| compound | symmetry | method | remark | result | lab value |
|---|---|---|---|---|---|
| Pt2AgSeS2 | C2/m, #12 | r²SCAN+rVV10 | - | crystallographic density Dx 9.35 g cm⁻³; signed distance to the hull of all other phases (positive above) 12 meV/atom; E_coh per atom 4.43 eV per atom | - |
| Pt2NiSc | P4/mmm, #123 | DFT (r2SCAN) | - | cell volume per atom 14.8 A^3/atom | - |
| pyrochlore-type lanthanum zirconate | - | BEEF-vdW | - | cell volume per atom 14.7 A^3/atom | volume = 14.35 Å³/atom (diffraction) |
| Ta3HfC4 | Pm-3m, #221 | a learned potential, on slabs that it relaxed and DFT didn't | - | ⟨γ⟩_Wulff (MLIP-relaxed slabs, not DFT-relaxed) 2.07 J m-2; surface area share of the dominant form in the equilibrium morphology (slabs relaxed by ML potential, not DFT) 100 %; equilibrium morphology flatness from MLFF-optimised slabs without DFT re-optimisation 1; Wulff shape elongation (MLIP-relaxed slabs, no DFT relaxation) 1; ECS sphericity from MLFF-relaxed slabs without DFT relaxation 0.81 | - |
| phosphorus sesquisulfide | Pnma, #62 | r²SCAN+rVV10 | - | total magnetic moment per atom 0.00 μB per atom | - |
| Ba3ZnO4 | P4/mmm | DFT (r2SCAN) | - | bulk modulus B 74 GPa | - |
| ReDyNa2O6 | P21/c, #14 | DFT (r2SCAN) | with spin-orbit coupling | signed distance to the hull of all other phases (positive above) 43 meV/atom | - |
| Ga2Co2ZrSc3(211) surface | Pn-3m, #224 | DFT (r2SCAN) | - | surface energy 1.80 J m-2 | - |